DFT results

With HSE06@PBE, we obtain for ordered GaP0.5As0.5 (P3m1) (+4.5% (0001) biaxial strain, out-of-plane dimension fixed) a calculated band gap of 0.92 eV. When unstrained GaP0.5As0.5 (alloy, F-43m) is measured, the band gap is 2.0 eV (300 K).
With DFT-PBE, we obtain for NbMo3O8 (C222) a calculated band gap of 0.00 eV.
Calculations on ordered Si1.5Ge1.5N4 (Pm) (-1.5% biaxial strain parallel to (001)) with PBEsol+D3(BJ) yield a calculated band gap of 3.40 eV.
With PBE0, we obtain for Ba2TiSnO6 (P4/mmm) (pressurized to 9 GPa) a calculated band gap of 4.14 eV.
Calculations on NbW2MoSi8 (Cmmm) (+3% biaxial strain in the (100) plane, other dimensions held) with DFT-PBE yield a calculated band gap of 0.00 eV.
Calculations on NbMnC (Pnc2) (+3.6% [001] uniaxial strain) with DFT-PBE yield a calculated band gap of 0.00 eV.
Calculations on Mg2CdZnSe4 (Pm) with HSE06@PBE yield a calculated band gap of 2.36 eV.
Calculations on BaPtP (P213) with DFT-PBEsol yield a calculated band gap of 0.00 eV. In the lab, it shows a band gap of 0 eV (a metal, no gap).
With DFT-HSE06, we obtain for CdHgSeTe (Pmm2) (+1.8% shear strain between [001] and [010]) (remark: doubtful: the step to a band edge, which was taken from another method's bands, may not hold here) a calculated band gap of 0.20 eV.
Calculations on ordered Al0.4Ga0.6N (R3m) with DFT (LDA) yield a calculated band gap of 2.47 eV. When Al0.4Ga0.6N (alloy, wurtzite, P63mc) is measured, the band gap is 4.22 eV (film, 295 K, optical transmission).
Calculations on SnSeTe (P63mc) with HSE03 yield a calculated band gap of 0.00 eV.
Calculations on CaMg2Sb2 (P-3m1) with TASK yield a calculated band gap of 1.98 eV.
With GW (G0W0@LDA), we obtain for rhombohedral BaTiO3 (R3m) (+1% biaxial strain in the (0001) plane) a calculated band gap of 4.41 eV. Experimentally, unstrained BaTiO3 (perovskite, P4mm) has a band gap of 3.3 eV (approximate).
With DFT-HSE06, we obtain for SnO (Cmce) (started as Cmc21) a calculated band gap of 1.90 eV. In the lab, SnO (P4/nmm) shows a band gap of 0.7 eV (indirect, optical absorption).
With LAK, we obtain for PdCo3GeSi3 (Pm) a calculated band gap of 0.00 eV.
Calculations on CuAgBr2 (P-4m2) with GW (G0W0@PBE) yield a calculated band gap of 1.07 eV.
With DFT (LDA), we obtain for Ti3In2Ga3 (P-6m2) (on the lattice of Sc3In2Ga3) a calculated band gap of 0.00 eV.
With GW (G0W0@PBE), we obtain for AlBN2 (P3m1) a calculated band gap of 3.00 eV.
With HSEsol, we obtain for Hf2S3Se (P3m1) (at 2 GPa) a calculated band gap of 1.02 eV.
With HSE06@PBE, we obtain for GeSi2O6 (C2) (+1.2% [001] uniaxial strain) a calculated band gap of 6.68 eV.
With HSE06@PBE, we obtain for Pb2BiTaO6 (Pmm2) (pressurized to 1.5 GPa) a calculated band gap of 2.20 eV.
With DFT-PBE, we obtain for Na3SbSe3 (P213) a calculated band gap of 2.00 eV.
With HSE06@PBE, we obtain for GeSi9 (Cm) (-2% uniaxial strain along [010]) a calculated band gap of 0.96 eV.
Calculations on GaAlPSb (Pmm2) (on the lattice of GaAlAsSb) with DFT-HSE06 (remark: doubtful: the step to a band edge, which was taken from another method's bands, may not hold here) yield a calculated band gap of 0.89 eV.